DFT results

Calculations on NbCoGe in F-43m with r²SCAN yield a pressure derivative of the band gap of 4.2 meV/GPa, a calculated volumetric deformation potential of the energy gap of -0.81 eV, a calculated logarithmic volume derivative of the minimum direct bandgap of -0.70 eV and a bulk modulus of 195 GPa.

With r2SCAN+rVV10, we obtain for Na2AuBi in No. 63 a pressure derivative of the band gap of -112 meV/GPa, a calculated volumetric deformation potential of the energy gap of 3.13 eV, a calculated logarithmic volume derivative of the minimum direct bandgap of -0.16 eV and a bulk modulus of 27.9 GPa.

With r²SCAN, we obtain for SrCuV2O7 in No. 62 a pressure derivative of the band gap of 2.1 meV/GPa, a calculated volumetric deformation potential of the energy gap of -0.19 eV, a calculated logarithmic volume derivative of the minimum direct bandgap of -0.66 eV, a d ln M/d ln V of 0.04 and a bulk modulus of 86.7 GPa.

Calculations on MnFeF4 in P21/c with r2SCAN+U yield a pressure derivative of the band gap of 9.4 meV/GPa, a calculated volumetric deformation potential of the energy gap of -0.93 eV, a calculated logarithmic volume derivative of the minimum direct bandgap of -1.17 eV, a d ln M/d ln V of 0.06 and a bulk modulus of 99.1 GPa.

With r2SCAN+U, we obtain for zircon-type praseodymium chromate(V) (remark: 4f levels left out; 4f moments left out) a pressure derivative of the band gap of 0.8 meV/GPa, a calculated volumetric deformation potential of the energy gap of -0.10 eV, a calculated logarithmic volume derivative of the minimum direct bandgap of -0.10 eV, a d ln M/d ln V of 0.19 and a bulk modulus of 119 GPa.

Calculations on CrZrSnO6 in No. 102 with r2SCAN+U yield a pressure derivative of the band gap of 19.7 meV/GPa, a calculated volumetric deformation potential of the energy gap of -4.34 eV, a d ln M/d ln V of 0.70 and a bulk modulus of 220 GPa.

Experimentally, MnO(OH) (Pnma) has a bulk modulus of 84 GPa (powder, energy-dispersive XRD in a multi-anvil press). Calculations on manganese(III) oxyhydroxide (MnO(OH)) in No. 62 with r2SCAN+U yield a pressure derivative of the band gap of -27.6 meV/GPa, a calculated volumetric deformation potential of the energy gap of 2.49 eV, a calculated logarithmic volume derivative of the minimum direct bandgap of 2.45 eV, a d ln M/d ln V of 0.14 and a bulk modulus of 90.3 GPa.

Calculations on BaCaLaBiO6 in No. 2 with r²SCAN yield a pressure derivative of the band gap of 42.8 meV/GPa, a calculated volumetric deformation potential of the energy gap of -4.90 eV, a calculated logarithmic volume derivative of the minimum direct bandgap of -5.64 eV and a bulk modulus of 114 GPa.

Calculations on CsBrF6 in R-3 with r²SCAN yield a pressure derivative of the band gap of -21.9 meV/GPa, a calculated volumetric deformation potential of the energy gap of 0.30 eV, a calculated logarithmic volume derivative of the minimum direct bandgap of 0.30 eV and a bulk modulus of 13.8 GPa.

Calculations on KCr5S8 in No. 12 with r²SCAN yield a pressure derivative of the band gap of -30.9 meV/GPa, a calculated volumetric deformation potential of the energy gap of 1.84 eV, a calculated logarithmic volume derivative of the minimum direct bandgap of 1.89 eV, a d ln M/d ln V of 0.32 and a bulk modulus of 59.5 GPa.

Calculations on InCrF6 in No. 148 with r2SCAN+U yield a pressure derivative of the band gap of 90.4 meV/GPa, a calculated volumetric deformation potential of the energy gap of -2.34 eV, a calculated logarithmic volume derivative of the minimum direct bandgap of -2.34 eV, a d ln M/d ln V of 0.00 and a bulk modulus of 25.9 GPa.

In the lab, FeGaO3 (Pna21) shows a bulk modulus of 226 GPa (Pc2_1n). With r2SCAN+U, we obtain for orthorhombic gallium ferrite a pressure derivative of the band gap of -1.6 meV/GPa, a calculated volumetric deformation potential of the energy gap of 0.30 eV, a calculated logarithmic volume derivative of the minimum direct bandgap of 0.07 eV, a d ln M/d ln V of 0.09 and a bulk modulus of 193 GPa.

Calculations on Sr2InO3F in No. 129 with r²SCAN yield a pressure derivative of the band gap of 38.4 meV/GPa, a calculated volumetric deformation potential of the energy gap of -3.91 eV, a calculated logarithmic volume derivative of the minimum direct bandgap of -6.49 eV and a bulk modulus of 102 GPa.

With r²SCAN, we obtain for SrTiF6 in R-3 a pressure derivative of the band gap of -238 meV/GPa, a calculated volumetric deformation potential of the energy gap of 0.36 eV, a calculated logarithmic volume derivative of the minimum direct bandgap of -0.03 eV and a bulk modulus of 1.5 GPa.

Calculations on lead sesquioxide (Pb2O3) in No. 31 with r²SCAN yield a pressure derivative of the band gap of 14.0 meV/GPa, a calculated volumetric deformation potential of the energy gap of -1.53 eV, a calculated logarithmic volume derivative of the minimum direct bandgap of -2.35 eV and a bulk modulus of 109 GPa.

Calculations on Ag2BeGeO4 in No. 82 with r²SCAN yield a pressure derivative of the band gap of 4.5 meV/GPa, a calculated volumetric deformation potential of the energy gap of -0.57 eV, a calculated logarithmic volume derivative of the minimum direct bandgap of -0.92 eV and a bulk modulus of 128 GPa.